Computed values

| compound | symmetry | case | method | remark | result | experiment |
|---|---|---|---|---|---|---|
| SnZr2Se3Te2S | Cm | - | OFR2 | - | calculated band-gap energy 0.00 eV | - |
| Al7P2As3Bi2 | No. 160 | biaxially strained by +1.6% in the (0001) plane | DFT-r2SCAN | - | calculated band-gap energy 0.17 eV | - |
| Mo | Im-3m | - | r2SCAN+rVV10 | - | V/N 15.6 Å^3/atom | volume 15.59 Å³/atom (diffraction) |
| C16H8N2 | P-1 | at 3 GPa | DD-PBE0 | - | calculated band-gap energy 2.57 eV | - |
| Cs2CdClI3 | No. 71 | - | DFT-r2SCAN | - | Hill shear modulus 5.04 GPa; Young's modulus E in the Hill approximation 13.57 GPa; Poisson's ratio νH in the Hill approximation 0.345; polycrystalline longitudinal sound velocity 2.234 km/s; transverse acoustic velocity vT in polycrystalline form 1.087 km/s | - |
| Ag2CuSbTe4 | No. 121 | - | DFT-PBEsol | - | V/N 30.3 Å^3/atom | - |
| NiTiO3 | R3 | - | rigid-ion Morse (force field) | - | Hill shear modulus 72.80 GPa; Young's modulus E in the Hill approximation 191.5 GPa; relative energy taking the R32 atomic ordering with 88% unlike-species pairs as zero 53.04 meV/atom; Poisson's ratio νH in the Hill approximation 0.315; polycrystalline longitudinal sound velocity 7.402 km/s; transverse acoustic velocity vT in polycrystalline form 3.846 km/s | - |
| Ti2CrN3 | I4/mmm | -1.5% biaxial strain in the (001) plane | DFT-PBEsol | - | electronic density of states near the Fermi level (within about 0.2 eV) 0.344 states/eV per atom; spin polarisation near the Fermi level -15.16 %; maximum local spin moment 1.965 μ_B; strain energy Es 9.455 meV/atom; average of the two in-plane principal stresses (tension taken as positive) -11.21 GPa | - |
| HfGe (hafnium germanide) | No. 194 | - | DFT-PBEsol | - | electronic density of states near the Fermi level (within about 0.2 eV) 0.362 states/eV per atom; average Fermi velocity 4.988 10⁵ m/s | - |
| AgZnVO4 (silver zinc vanadium oxide) | No. 82 | - | DFT-PBEsol | - | ΔHf -1.63 eV per atom | - |
| Hf2ZrNbS8 | P3m1 | -1.6% uniaxial strain along [1-100] | HSE06+D3(BJ) | doubtful: the run may have ended in a false, metastable or unconverged electronic or spin state | electronic density of states near the Fermi level (within about 0.4 eV) 0.150 states/eV per atom | - |
| WFeRu6 intermetallic | No. 123 | - | DFT-r2SCAN | not the ground state | transverse acoustic velocity vT in polycrystalline form 3.373 km/s; Debye temperature from elastic wave velocities 468.4 K | - |
| MnCoAl2 intermetallic | No. 123 | - | PBEsol+SOC | - | electronic density of states near the Fermi level (within about 0.2 eV) 0.694 states/eV per atom; maximum local spin moment 1.620 μ_B; maximum magnitude of the site-projected orbital moment 0.021 μ_B | - |
| Ba2MgMoO6 (barium magnesium molybdenum oxide) | No. 123 | ordered, space group P4/mmm, 67% unlike pairs | PET-OMat-S+D3(BJ) (machine-learned potential) | - | V/N 13.6 Å^3/atom | - |
| MnFe2Pb3 intermetallic | No. 65 | - | PET-OMat-S (machine-learned potential) | - | Hill shear modulus 25.05 GPa; Young's modulus E in the Hill approximation 64.07 GPa; Poisson's ratio νH in the Hill approximation 0.279; polycrystalline longitudinal sound velocity 2.752 km/s; transverse acoustic velocity vT in polycrystalline form 1.524 km/s; Debye temperature from elastic wave velocities 185.5 K | - |
| ZrFeOs2B2 (zirconium iron osmium boride) | No. 65 | uud spin arrangement | DFT-PBEsol | - | electronic density of states near the Fermi level (within about 0.4 eV) 0.735 states/eV per atom; spin polarisation near the Fermi level -5.80 %; maximum local spin moment 1.252 μ_B | - |
| ordered ScSn0.75Ge0.25 | No. 25 | uniaxial [001] strain of -1% | DFT-r2SCAN | - | V/N 22.5 Å^3/atom | - |
| SrNa2S2 | P-3m1 | - | PET-OMAD-S (machine-learned potential) | without LO-TO splitting | highest-frequency Γ mode without LO–TO splitting 229 cm⁻¹ | - |
| ordered Sr0.5Ca0.5HfO3 | No. 123 | - | DFT-r2SCAN | - | V/N 13.7 Å^3/atom | - |
| Cu2HgSiSeS2Te | Cm | - | PET-OMAD-S (machine-learned potential) | - | bulk modulus B0 65 GPa | - |
| ordered Ga0.5Al0.5As0.75Sb0.25 | No. 156 | - | DFT-r2SCAN | - | a-axis length 4.083 Å; lattice parameter c 13.46 Å; crystallographic density Dx 4.615 g/cm³; average nearest-neighbor distance 2.484 Å | - |
| Ti2PtPdGa2 intermetallic | No. 187 | - | SevenNet-l3i5 (machine-learned potential) | - | lowest optical-branch frequency at the BZ center (negative for an imaginary mode) 50.61 cm⁻¹ | - |
| thallium(I) sulfide (Tl2S) | No. 12 | - | DFT-HSE06 | - | calculated lowest direct band-gap energy E_dir 0.887 eV | Tl2S (R-3): band gap 1.2 eV |
| KFeO3 (potassium iron oxide) | No. 221 | parallel spins | DFT-r2SCAN | - | V/N 11.0 Å^3/atom | - |
| H5NCl2 | No. 44 | +5.4% shear, axes [010] and [001] | DFT (LDA) | - | electron band mass 0.44 m_e | - |
| Li2GeSe3 | No. 9 | - | TASK | doubtful | hole effective mass mh* harmonically averaged over directions 0.793 m_e | - |
| Rb2NbSeCl5 | No. 107 | - | r2SCANh | - | calculated band-gap energy 2.60 eV | - |
| MoGe2 | P6222 | - | r2SCAN+D3(BJ)-ATM | doubtful: the gap is so narrow that the bands may be crossed or inverted | calculated lowest direct band-gap energy E_dir 0.406 eV | - |
| ordered Sn0.5Ge0.125Si0.375 | No. 8 | - | SevenNet-0 (machine-learned potential) | without LO-TO splitting | highest-frequency Γ mode without LO–TO splitting 401 cm⁻¹ | - |
| C20H18 | C2 | +3.6% biaxial strain in the (001) plane, other dimensions held | r2SCAN+D3(BJ) | - | electron band mass 3.88 m_e | - |
| Sr4NbSb3O14 | No. 8 | biaxially strained by +2% in the (001) plane | SevenNet-l3i5 (machine-learned potential) | - | strain energy Es 8.450 meV/atom; average of the two in-plane principal stresses (tension taken as positive) 4.496 GPa | - |
| Au4Ni intermetallic | No. 139 | - | EAM (force field) | - | bulk modulus B0 159 GPa | - |